Computed values

- URb₂O₄ (I4/mmm): r2SCAN high-frequency dielectric constant 3.62, lowest zone-centre optical mode frequency 78 1/cm, highest Γ-point phonon frequency including LO–TO splitting 766 1/cm, lowest polar transverse optical phonon frequency ωTO 90 1/cm, birefringence Δn at zero frequency 1.18
- orthorhombic BaCl₂ (Pnma): r2SCAN high-frequency dielectric constant 3.11
- Cs₂P₃ (Fmmm): r2SCAN high-frequency dielectric constant 4.53
- cobaltite (CoAsS): r2SCAN high-frequency dielectric constant 18.55, lowest zone-centre optical mode frequency 161 1/cm, highest Γ-point phonon frequency including LO–TO splitting 408 1/cm, average frequency of the IR-active modes 271 1/cm
- VMg₂N₃ (Cc): r2SCAN high-frequency dielectric constant 6.21, lowest zone-centre optical mode frequency 162 1/cm, highest Γ-point phonon frequency including LO–TO splitting 919 1/cm, average frequency of the IR-active modes 363 1/cm
- K₂Dy₃O₁₀B₃ (Cm): r2SCAN high-frequency dielectric constant 3.10, lowest zone-centre optical mode frequency 48 1/cm, highest Γ-point phonon frequency including LO–TO splitting 1435 1/cm
- Nb₂NaKO₆ (R3): r2SCAN high-frequency dielectric constant 4.92 [lab value: Nb2NaKO6 (alloy, Amm2): electronic permittivity 4.8 (99% dense, 295 K, oscillator fit to infrared reflectivity and THz spectra)]
- KGe2SbTe4 (C2/m): r2SCAN high-frequency dielectric constant 21.75
- Rb₃Lu₂As₃O₁₂ (C2/c): r2SCAN high-frequency dielectric constant 2.85, lowest zone-centre optical mode frequency 36 1/cm, highest Γ-point phonon frequency including LO–TO splitting 932 1/cm
- ReK₂H₉ (P6̄2m): r2SCAN high-frequency dielectric constant 2.69, lowest zone-centre optical mode frequency 45 1/cm, highest Γ-point phonon frequency including LO–TO splitting 2077 1/cm
- defect chalcopyrite In₂ZnTe₄: PBEsol high-frequency dielectric constant 10.81, lowest zone-centre optical mode frequency 49 1/cm, highest Γ-point phonon frequency including LO–TO splitting 192 1/cm
- TaO₅As (Cc): r2SCAN high-frequency dielectric constant 3.85, lowest zone-centre optical mode frequency 62 1/cm, highest Γ-point phonon frequency including LO–TO splitting 1023 1/cm, average frequency of the IR-active modes 90 1/cm
- BeCaB₂O₅ (I4̄): r2SCAN high-frequency dielectric constant 2.28, lowest zone-centre optical mode frequency -50 1/cm, highest Γ-point phonon frequency including LO–TO splitting 1589 1/cm
- YOBr (P4/nmm): r2SCAN high-frequency dielectric constant 3.78, lowest zone-centre optical mode frequency 66 1/cm, highest Γ-point phonon frequency including LO–TO splitting 597 1/cm, average frequency of the IR-active modes 89 1/cm
- VRbB₂O₆ (Cc): r2SCAN high-frequency dielectric constant 3.28, lowest zone-centre optical mode frequency 45 1/cm, highest Γ-point phonon frequency including LO–TO splitting 1492 1/cm
- K₃SbTe₃ (P2₁3): r2SCAN high-frequency dielectric constant 4.83